Simulation summary

PBE predicts that tetragonal Li2MgSb2O7 (I4/mmm, No. 139) (at 12 gigapascals) has a lattice parameter a of 3.875 Å, a unit-cell parameter c of 16.85 Å, a D_calc of 5.166 g/cm^3, an average nearest-neighbour interatomic distance of 1.989 Å, a minimum first-shell distance around O of 1.904 Å and a maximum first-shell O–neighbour separation r_max of 1.974 Å.
PBE predicts that Ni3AgCu2Sn2 (Pmm2) (+3.6% biaxial strain in the (001) plane) has a lattice parameter a of 4.512 Å, a b-axis length of 5.926 Å, a unit-cell parameter c of 4.470 Å, a D_calc of 9.011 g/cm^3, an average nearest-neighbour interatomic distance of 2.624 Å and a minimum first-shell distance around Cu of 2.626 Å.
r²SCAN+rVV10 gives monoclinic AlB2N3 (C2/m, No. 12) a lattice parameter a of 13.72 Å, a b-axis length of 2.661 Å, a unit-cell parameter c of 8.119 Å, a D_calc of 2.439 g/cm^3, an average nearest-neighbour interatomic distance of 1.487 Å and a conventional unit-cell parameter β of 123.6 deg.
PBEsol predicts that Sc4PdGe8 (Pmm2) (at 5 GPa) has a lattice parameter a of 3.764 Å, a b-axis length of 3.792 Å, a unit-cell parameter c of 15.43 Å, a D_calc of 6.540 g/cm^3, an average nearest-neighbour interatomic distance of 2.593 Å and a mean radius of the first coordination shell around the scandium site of 2.935 Å.
r2SCAN predicts that NaSb (P21/c) has a lattice parameter a of 6.791 Å, a b-axis length of 6.336 Å, a unit-cell parameter c of 12.48 Å, a D_calc of 4.029 g/cm^3, an average nearest-neighbour interatomic distance of 3.048 Å and a conventional unit-cell parameter β of 117.3 deg. Experiment gives it a = 6.8, b = 6.34, c = 12.48 Å (experimental cell quoted from Crystal Structures 1, on the paper's own axes) and a density of 4.03 g/cm³ (X-ray).
r2SCAN gives GeSn3 (C2/m) (at 2 GPa) a lattice parameter a of 14.70 Å, a b-axis length of 4.433 Å, a unit-cell parameter c of 7.689 Å, a D_calc of 5.771 g/cm^3, an average nearest-neighbour interatomic distance of 2.638 Å and a mean distance d_avg of the 4 nearest atoms from the Sn site of 2.752 Å.
PBE gives monoclinic Fe7Co6Ni (P2/m, No. 10) a lattice parameter a of 6.342 Å, a b-axis length of 2.869 Å, a unit-cell parameter c of 8.965 Å, a D_calc of 8.261 g/cm^3, an average nearest-neighbour interatomic distance of 2.459 Å and a conventional unit-cell parameter β of 98.17 deg.
PBEsol predicts that Ti2PbC MAX phase (-1.5% (0001) biaxial strain) has a lattice parameter a of 3.138 Å, a unit-cell parameter c of 13.93 Å, a D_calc of 8.803 g/cm^3, an average nearest-neighbour interatomic distance of 2.337 Å, a minimum first-shell distance around Pb of 2.998 Å and a maximum first-shell Pb–neighbour separation r_max of 3.138 Å. In experiments on unstrained Ti2PbC (P63/mmc), a = 3.2 Å (powder) and the density is 8.55 g/cm³ (theoretical density from lattice parameters).
PBE predicts that tetragonal LaGeSi (I-4m2, No. 119) has a lattice parameter a of 4.284 Å, a unit-cell parameter c of 15.08 Å, a D_calc of 5.751 g/cm^3 and an average nearest-neighbour interatomic distance of 2.713 Å.
PBEsol gives orthorhombic LaAg2 (Imma, No. 74) (+1% (010) biaxial strain) a lattice parameter a of 4.840 Å, a b-axis length of 7.051 Å, a unit-cell parameter c of 8.213 Å, a D_calc of 8.405 g/cm^3, an average nearest-neighbour interatomic distance of 2.926 Å and a minimum first-shell distance around La of 3.207 Å.
PBE predicts that monoclinic OsFeNi6 (C2/m, No. 12) (-3% (001) biaxial strain) has a lattice parameter a of 7.808 Å, a b-axis length of 3.447 Å, a unit-cell parameter c of 7.306 Å, a D_calc of 11.23 g/cm^3, an average nearest-neighbour interatomic distance of 2.458 Å and a minimum first-shell distance around Os of 2.473 Å.
PBE gives CuPt-ordered InGaP2 (R3m) (-0.75% biaxial strain in the (0001) plane) a lattice parameter a of 4.023 Å, a unit-cell parameter c of 20.00 Å, a D_calc of 4.381 g/cm^3, an average nearest-neighbour interatomic distance of 2.427 Å, a minimum first-shell distance around In of 2.516 Å and a maximum first-shell In–neighbour separation r_max of 2.574 Å.
PBE predicts that TaTi3Si2Ge2 (Pmmm) (-1.5% biaxial strain in the (100) plane) has a lattice parameter a of 3.707 Å, a b-axis length of 4.510 Å, a unit-cell parameter c of 7.427 Å, a D_calc of 7.034 g/cm^3, an average nearest-neighbour interatomic distance of 2.615 Å and a minimum first-shell distance around Ta of 2.656 Å.
PBE gives orthorhombic W2MoSi6 (C222, No. 21) (uniaxially strained by +1% along [001]) a lattice parameter a of 4.601 Å, a b-axis length of 7.976 Å, a unit-cell parameter c of 6.698 Å, a D_calc of 8.541 g/cm^3, an average nearest-neighbour interatomic distance of 2.590 Å and a minimum first-shell distance around Mo of 2.598 Å.
PBE gives Mg3CdZn2O6 (P3m1) (-1% biaxial strain in the (0001) plane) a lattice parameter a of 3.310 Å, a unit-cell parameter c of 16.27 Å, a D_calc of 4.433 g/cm^3, an average nearest-neighbour interatomic distance of 2.005 Å, a minimum first-shell distance around Cd of 2.167 Å and a maximum first-shell Cd–neighbour separation r_max of 2.249 Å.
PBE+D3(BJ) predicts that trigonal Sn4GeS5Se5 (P3m1, No. 156) (-4.5% (0001) biaxial strain) has a lattice parameter a of 3.538 Å, a unit-cell parameter c of 30.50 Å, a D_calc of 5.537 g/cm^3, an average nearest-neighbour interatomic distance of 2.571 Å, a minimum first-shell distance around S of 2.459 Å and a maximum first-shell S–neighbour separation r_max of 2.555 Å.
PBEsol gives orthorhombic AuAlV2O6 (Pmm2, No. 25) (at 5 gigapascals) a lattice parameter a of 3.531 Å, a b-axis length of 8.360 Å, a unit-cell parameter c of 3.709 Å, a D_calc of 6.399 g/cm^3, an average nearest-neighbour interatomic distance of 1.874 Å and a mean distance d_avg of the 5 nearest atoms from the V site of 1.869 Å.
PBE predicts that tetragonal HfZrGeSiO8 (I-4, No. 82) (-1.6% (001) biaxial strain) has a lattice parameter a of 4.759 Å, a unit-cell parameter c of 10.80 Å, a D_calc of 6.768 g/cm^3, an average nearest-neighbour interatomic distance of 1.785 Å, a minimum first-shell distance around O of 1.663 Å and a maximum first-shell O–neighbour separation r_max of 1.774 Å.
PBE+D3(BJ) predicts that NaBH8O7 (P-1) has a lattice parameter a of 6.614 Å, a b-axis length of 6.981 Å, a unit-cell parameter c of 7.239 Å, a D_calc of 1.800 g/cm^3 and an average nearest-neighbour interatomic distance of 1.153 Å. In the lab, NaBH8O7 (P-1) shows a = 6.837 Å (single crystal, single-crystal X-ray diffraction, on the paper's own axes) and a density of 1.7 g/cm³.
PBEsol gives rutile VO2 a lattice parameter a of 4.539 Å, a unit-cell parameter c of 2.804 Å, a D_calc of 4.768 g/cm^3 and an average nearest-neighbour interatomic distance of 1.905 Å. Measurements on it find a = 4.53, c = 2.869 Å (rutile, high-temperature tetragonal phase) and a density of 4.65 g/cm³ (C4 (rutile type)).
PBEsol predicts that tetragonal HfZrO4 (I41/a, No. 88) has a lattice parameter a of 5.048 Å, a unit-cell parameter c of 10.31 Å, a D_calc of 8.438 g/cm^3, an average nearest-neighbour interatomic distance of 2.060 Å, a minimum first-shell distance around Hf of 2.056 Å and a maximum first-shell Hf–neighbour separation r_max of 2.056 Å.
PBE+D3(BJ) gives trigonal WSSe (P-3m1, No. 164) (uniaxially strained by -2.4% along [1-100]) a lattice parameter a of 3.160 Å, a unit-cell parameter c of 12.50 Å, a D_calc of 8.930 g/cm^3, an average nearest-neighbour interatomic distance of 2.434 Å, a minimum first-shell distance around S of 2.395 Å and a maximum first-shell S–neighbour separation r_max of 2.412 Å.
r2SCAN predicts that orthorhombic RhCu2Al3 (Fmm2, No. 42) has a lattice parameter a of 4.681 Å, a b-axis length of 9.297 Å, a unit-cell parameter c of 7.599 Å, a D_calc of 6.245 g/cm^3, an average nearest-neighbour interatomic distance of 2.466 Å and a minimum first-shell distance around Cu of 2.341 Å.
PBEsol predicts that orthorhombic VSnS4 (Cmmm, No. 65) has a lattice parameter a of 8.041 Å, a b-axis length of 8.058 Å, a unit-cell parameter c of 3.734 Å, a D_calc of 4.090 g/cm^3, an average nearest-neighbour interatomic distance of 2.373 Å and a minimum first-shell distance around V of 2.337 Å.
PBEsol gives B2 AuZn (Pm-3m) a lattice parameter a of 3.129 Å, a D_calc of 14.22 g/cm^3, an average nearest-neighbour interatomic distance of 2.710 Å, a minimum first-shell distance around Zn of 2.710 Å and a maximum first-shell Zn–neighbour separation r_max of 2.710 Å. Experimentally, it has a = 3.146 Å (B2 (CsCl type)).
PBEsol gives face-centered cubic Zr a lattice parameter a of 4.466 Å, a D_calc of 6.801 g/cm^3 and an average nearest-neighbour interatomic distance of 3.158 Å. As measured, Zr (P63/mmc) has a density of 6.506 g/cm³ (at STP).
r²SCAN+rVV10 predicts that monoclinic Sn2Ge2SSe3 (Pm, No. 6) (-1.5% (001) biaxial strain) has a lattice parameter a of 8.935 Å, a b-axis length of 3.857 Å, a unit-cell parameter c of 11.26 Å, a D_calc of 5.575 g/cm^3, an average nearest-neighbour interatomic distance of 2.577 Å and a minimum first-shell distance around Ge of 2.422 Å.
PBE gives zeta-FeZn13 (+1% (001) biaxial strain) a lattice parameter a of 10.84 Å, a b-axis length of 7.693 Å, a unit-cell parameter c of 5.069 Å, a D_calc of 7.261 g/cm^3, an average nearest-neighbour interatomic distance of 2.577 Å and a minimum first-shell distance around Zn of 2.534 Å. In experiments on FeZn13 (C2/m), a = 10.862, b = 7.608, c = 5.061 Å (X-ray diffraction, on the paper's own axes). In experiments on unstrained FeZn13 (monoclinic, C2/m), the density is 7.18 g/cm³.
r2SCAN predicts that hexagonal HfMo2N3 (P-6m2, No. 187) (-2.4% (0001) biaxial strain) has a lattice parameter a of 2.863 Å, a unit-cell parameter c of 17.32 Å, a D_calc of 11.14 g/cm^3, an average nearest-neighbour interatomic distance of 2.186 Å, a minimum first-shell distance around N of 2.170 Å and a maximum first-shell N–neighbour separation r_max of 2.235 Å.
PBEsol predicts that monoclinic Ga2Al2GeO8 (Cm, No. 8) (uniaxially strained by +2% along [001]) has a lattice parameter a of 11.96 Å, a b-axis length of 2.958 Å, a unit-cell parameter c of 9.483 Å, a D_calc of 4.789 g/cm^3, an average nearest-neighbour interatomic distance of 1.834 Å and a minimum first-shell distance around O of 1.767 Å.
PBE gives PbZrO3 (Amm2) (-1% biaxial strain in the (001) plane) a lattice parameter a of 4.124 Å, a b-axis length of 5.867 Å, a unit-cell parameter c of 6.137 Å, a D_calc of 7.748 g/cm^3, an average nearest-neighbour interatomic distance of 2.107 Å and a minimum first-shell distance around Pb of 2.386 Å. In experiments on PbZrO3 (Amm2), a = 4.134, b = 5.89, c = 5.897 Å (diffraction, on the paper's own axes). In experiments on unstrained PbZrO3 (Pbam), the density is 8.3 g/cm³.
PBEsol predicts that orthorhombic Na2Mg2CSe (Pmm2, No. 25) has a lattice parameter a of 4.052 Å, a b-axis length of 4.606 Å, a unit-cell parameter c of 6.983 Å, a D_calc of 2.364 g/cm^3 and an average nearest-neighbour interatomic distance of 2.455 Å.